{"formula": "Ag3Pt", "sg": "Pm-3m, no. 221", "xc": "CHGNet 0.3.0 (machine-learned potential)", "average volume per atom [A^3/atom]": 17.1}
{"formula": "Pb5C4Ge", "sg": "R3m, no. 160", "case": "at p = 6 GPa", "xc": "LDA", "average volume per atom [A^3/atom]": 19.0}
{"formula": "CdMgS2", "sg": "R-3m, no. 166", "xc": "LDA", "average volume per atom [A^3/atom]": 18.3}
{"formula": "Ga3InPAs3", "sg": "Pm, no. 6", "case": "uniaxially strained by -1.5% along [010]", "xc": "AM05", "average volume per atom [A^3/atom]": 23.8}
{"formula": "TaNb2TiO8", "sg": "Pm, no. 6", "case": "+1.6% (010) biaxial strain", "xc": "r²SCAN", "average volume per atom [A^3/atom]": 11.7}
{"formula": "PtTaS2Se2", "sg": "C2/m, no. 12", "xc": "rVV10", "average volume per atom [A^3/atom]": 22.2}
{"formula": "CdSnP2", "sg": "R3m", "case": "-0.8% uniaxial strain along [1-100]", "xc": "GGA-PBEsol", "average volume per atom [A^3/atom]": 25.3}
{"formula": "SiO2", "sg": "P6222, no. 180", "case": "at p = 4 GPa", "xc": "non-SCC DFTB (tight binding)", "average volume per atom [A^3/atom]": 12.7, "measured": "SiO2 (P6222) at ambient pressure: volume = 13.23 Å³/atom (diffraction)"}
{"formula": "Al2InSb3", "sg": "P3m1, no. 156", "xc": "GGA-PBEsol", "average volume per atom [A^3/atom]": 31.0}
{"formula": "Ga2SeS", "sg": "Pmn21, no. 31", "case": "at p = 2 GPa", "xc": "GGA-PBE", "average volume per atom [A^3/atom]": 21.8}
{"formula": "AuSbTe2", "sg": "R3m, no. 160", "xc": "PET-MAD-S 1.6 (machine-learned potential)", "average volume per atom [A^3/atom]": 27.6}
{"formula": "double perovskite NbScBa2O6", "xc": "LAK", "average volume per atom [A^3/atom]": 14.5}
{"formula": "cubic perovskite TlGeI3", "xc": "r²SCAN", "average volume per atom [A^3/atom]": 39.5}
{"formula": "Ni2OTe", "sg": "P21/m, no. 11", "xc": "GGA-PBE", "average volume per atom [A^3/atom]": 14.4}
{"formula": "GaK2BO4", "sg": "F-43m, no. 216", "xc": "MS2", "average volume per atom [A^3/atom]": 13.4}
{"formula": "vacancy-ordered double perovskite SnCs2Cl6", "case": "+1% (001) biaxial strain", "xc": "PET-OMAD-S+D3(BJ) (machine-learned potential)", "average volume per atom [A^3/atom]": 28.5, "measured": "unstrained SnCs2Cl6 (Fm-3m): volume = 30.77 Å³/atom (diffraction)"}